Simulation summary

Compound & Space group & System & experimental value & Functional & Theoretical bandgap [eV] \\
\hline
monoclinic GaIn$_{3}$P$_{3}$As & Cm & +2.4% biaxial strain in the (001) plane & - & GW (G0W0 from r2SCAN) & 0.8 \\
BiSeBr & P63mc & - & BiSeBr (Pnma): band gap 1.5 eV (experimental value quoted from Springer Materials) & RS-DDH+SOC & 1.2 \\
TiRuW2N4 & Pmm2 & - & - & GGA-PBEsol & 0.0 \\
rhombohedral Bi$_{2}$ZrCa & R$\bar{3}$m & -1.2% uniaxial strain along [1-100] & - & HSE & 0.0 \\
tetragonal CaO$_{2}$ (calcium peroxide) & I4$_{1}$/amd & - & - & r2SCAN+rVV10 & 0.0 \\
Co3Ni2 & C2/m & - & - & DFT-LDA & 0.0 \\
tetragonal PtCo$_{4}$ & I4/m & - & - & HSE & 0.0 \\
trigonal In$_{3}$Pd$_{2}$ & P$\bar{3}$m1 & -2.4% biaxial strain in the (0001) plane, other dimensions held & - & r²SCAN & 0.0 \\
trigonal RhAgRb$_{2}$H$_{6}$ & P$\bar{3}$m1 & -4.5% biaxial strain in the (0001) plane & - & HSE & 3.4 \\
La4Ag3Zn & P4/mmm & at 2 GPa & - & HSE & 0.0 \\
cubic BeTe (beryllium telluride) & F$\bar{4}$3m & +0.75% uniaxial strain along [001] & unstrained BeTe (F-43m): band gap 2.8 eV & WC & 1.9 \\
triclinic Sn$_{3}$Zn$_{4}$GeN$_{8}$ & P1 & - & - & HSE12s & 2.1 \\
Lu2Pb2O7 & Fd-3m & on the lattice of Lu2Sn2O7 & - & HSE & 2.6 \\
monoclinic SnSr$_{3}$Li$_{4}$GeN$_{6}$ & Cm & - & - & optB88-vdW & 1.7 \\
monoclinic NbTaAsSb & Pc & - & - & r²SCAN & 0.0 \\
GaInO$_{3}$ II & - & - & GaInO3 (β-Ga2O3 type, C2/m): band gap 3.3 eV (approximate) & HSE12 & 3.8 \\
Pb3CdSeTe3 & Amm2 & - & - & HSE & 1.1 \\
hexagonal TaSe$_{2}$ (tantalum diselenide) & P6$_{3}$/mmc & - & band gap 0 eV (a metal, no gap) & HSE & 0.0 \\
Hf2GaN & R3m & at 10 GPa & - & HISS+SOC & 0.0 \\
Co2PdPt5 & I4/mmm & +2.4% uniaxial strain along [001], other dimensions held & - & PBEsol+DMFT & 0.0 \\
MgLa2TiO6 & R-3 & - & - & PBE0 & 5.8 \\
TiMo7 & P4/mmm & -1% biaxial strain in the (001) plane & - & HISS & 0.0 \\
hexagonal AgKF$_{2}$ & P6$_{3}$/mmc & - & - & evGW0@r2SCAN & 4.9 \\
CuPt-ordered InAlP2 & R3m & - & Al0.5In0.5P (alloy, F-43m): smallest direct gap 2.61 eV (film, 6e+17 carriers per cm³, p-type cladding layer in laser structure, photoreflectance) & DFT-LDA & 1.2 \\